First-principles data

compound; space group; case; functional; result; measured
In4 P5 S20 Sc1; C2, no. 5; spin-unpolarized; r²SCAN+rVV10; formation energy -0.58 eV atom⁻¹; -
Li1 O9 W3; P-3m1, no. 164; -; r2SCAN; formation energy -2.30 eV atom⁻¹; -
CsZnSb(SO4)3; P63; -; r2SCAN; atomic volume 15.1 A^3/atom; -
Ba1 Hg1 O2; R-3m, no. 166; -; r²SCAN+rVV10; "crystallographic density Dx 6.57 g/cm³; decomposition energy ΔEd (compound minus competing phases) -127 meV/atom; E_coh 3.96 eV atom⁻¹"; -
Ge1 Pd1 S3; C2/m, no. 12; temperature: 300, bands: hse06, carriers: holes, doping: 19; phonons at Γ and the response to a field (r²SCAN+rVV10); "AMSET input static dielectric constant ε0 8.2; effective polar-mode energy Epo 38 meV"; -
Ba1 Ca1 Nb4 O8; P2/c, no. 13; -; r2SCAN; calculated E_gap 0.93 eV; -
SbOBr (antimony oxybromide); P4/nmm, no. 129; -; HSE06 with spin-orbit coupling; "ΔEg (smallest vertical gap minus band gap, HSE06 with SOC) 0.47 eV; Eg(HSE06) − Eg(HSE06+SOC) 0.06 eV"; -
Ag2 I6 Pd1; C2/m, no. 12; -; r²SCAN+rVV10; "lowest optical phonon frequency ω_opt(Γ) 12 cm^-1; highest zone-centre vibrational frequency including the LO shift 199 cm^-1"; -
SrB2O4; C2/c; -; r2SCAN; atomic volume 12.3 A^3/atom; SrB2O4 (Pbcn): volume = 12.26 Å³/atom (293 K, diffraction)
Al2 As3 Ga2 Sb1; Fmm2, no. 42; -; r²SCAN+rVV10; "crystallographic density Dx 4.66 g/cm³; decomposition energy ΔEd (compound minus competing phases) 42 meV/atom; E_coh 3.62 eV atom⁻¹"; -
NbN (niobium nitride); Pm-3m, no. 221; -; r2SCAN; formation energy -0.73 eV atom⁻¹; NbN (hexagonal): formation enthalpy = -56.8 kcal/mol
H1 O4 Rb2 Ta1; P1, no. 1; -; r2SCAN; "crystallographic density Dx 5.76 g/cm³; E_coh 5.20 eV atom⁻¹"; -
HfN (hafnium nitride); P63/mmc, no. 194; -; r2SCAN; formation energy -1.56 eV atom⁻¹; HfN (NaCl type, Fm-3m): formation enthalpy = -369.4 kJ/mol
Bi2 I1 In1 Se4; R3m, no. 160; -; r²SCAN+rVV10; "crystallographic density Dx 6.45 g/cm³; E_coh 3.01 eV atom⁻¹"; -
KCd3Cl7·4H2O; P21/m, no. 11; -; HSE06; calculated direct band gap 5.04 eV; -
C3H; P63/mcm, no. 193; -; r2SCAN; formation energy 0.06 eV atom⁻¹; -